Simulation summary

crystal; symmetry; functional; volume [Å³/atom]; measured
KAc2SbTe5; Pmm2; r²SCAN+rVV10; 35.3; -
NaBaBN2; Aem2; DFT (r2SCAN); 17.3; -
CuAuS; Cmcm; hybrid DFT (HSE06); 21.9; -
CaRuRhP2; P4/nmm; DFT-PBE; 16.1; -
Hg6(PF6)Te4F3; P1; DFT (r2SCAN); 28.9; -
Na2CaSiS4; Pc; r²SCAN+rVV10; 21.9; -
CsUVO6; Pbcm; DFT (r2SCAN); 18.5; CsUVO6 (P21/c): volume 17.35 Å³/atom (diffraction)
BaGaSbO; P63mc; DFT (r2SCAN); 26.1; -